Simulation summary

crystal	symmetry	case	method	remark	top zone-centre optical mode [cm⁻¹]	measured
B1 TaC	-	-	DFT (PBEsol)	without LO-TO splitting	563	-
ZrW2TiSi4	#6	-	MACE-MPA-0 (machine-learned potential)	doubtful: it relaxed to a cell whose proportions differ from the given one's by over 8%; without LO-TO splitting	398	-
wurtzite SiC	-	ε_biax = -0.75% in the (0001) plane	non-SCC DFTB (tight binding)	without LO-TO splitting	828	unstrained SiC (3C (zinc blende), F-43m): highest zone-centre phonon = 797.5 cm⁻¹ (292 K, FTIR reflectance)
CsSnI2Br perovskite	#123	-0.75% uniaxial strain parallel to [100]	DFT (PBEsol)	without LO-TO splitting	60	-
CsCl-type TlBr	-	-	DFT (r2SCAN)	without LO-TO splitting	33	zone-centre TO phonon = 43 cm⁻¹ (infrared reflectivity oscillator fit)
BiInSe3	-	sheet	CHGNet 0.3.0 (machine-learned potential)	without LO-TO splitting	139	-
InF3	P-3m1	at 12 GPa	DFT-LDA	doubtful; without LO-TO splitting	657	-
LiBiO3	R3c	-	MACE-MPA-0 (machine-learned potential)	without LO-TO splitting	617	-
Li6NI3	#87	-	PET-OMat-S (machine-learned potential)	without LO-TO splitting	584	-
ordered Ta0.25Nb0.75P	#12	-	PET-OMat-S (machine-learned potential)	without LO-TO splitting	408	-
GaTe	-	2D slab, under an in-plane biaxial strain of +2.4%	PET-OMat-S+D3(BJ) (machine-learned potential)	without LO-TO splitting	272	-
CdHgMg2Se4	Pmm2	+1.5% shear strain between [010] and [100]	DFT (PBE)	without LO-TO splitting	269	-
InGaAlSb3	P3m1	-	SevenNet-0 (machine-learned potential)	without LO-TO splitting	276	-
CdI2-type MgI2	#164	ε_biax = +2.4% in the (0001) plane	CHGNet 0.3.0+D3(BJ) (machine-learned potential)	without LO-TO splitting	84	-
Li2TaNbS6	#146	ε_biax = -2% in the (0001) plane	DFT (PBE)	without LO-TO splitting	446	-
K2TaNbO6	#123	-	DFT (PBE)	without LO-TO splitting	834	-
ordered Hf0.5Zr0.5N	#123	+3% biaxial (001) strain at constant perpendicular cell length	SevenNet-l3i5 (machine-learned potential)	without LO-TO splitting	433	-
double perovskite MgBa2TeO6	-	-	SevenNet-l3i5 (machine-learned potential)	without LO-TO splitting	682	highest zone-centre phonon = 724 cm⁻¹ (powder, Raman)
CuInSe2	P-4m2	+3% uniaxial strain along [001]	PBE+D3(BJ)	without LO-TO splitting	210	unstrained CuInSe2 (I-42d): highest zone-centre phonon = 212 cm⁻¹ (unpolarised far-infrared reflectivity)
CdS	#186	using the CdSe cell parameters	RPBE+D3	without LO-TO splitting	234	CdS (F-43m): highest zone-centre phonon = 246 cm⁻¹ (film, 4.1 nm, 100 K, in situ resonant Raman)
TiNb2CN2	#156	-	SevenNet-l3i5 (machine-learned potential)	without LO-TO splitting	605	-
Ti2Ni2GeSi3	#6	-	PET-OMat-S (machine-learned potential)	without LO-TO splitting	378	-
ScAl2N3	#156	+2% biaxial (0001) strain at constant perpendicular cell length	DFT (PBEsol)	without LO-TO splitting	736	-
GaAlAs2	P3m1	-2.4% biaxial strain in the (0001) plane, other dimensions held	DFT (PBEsol)	without LO-TO splitting	376	-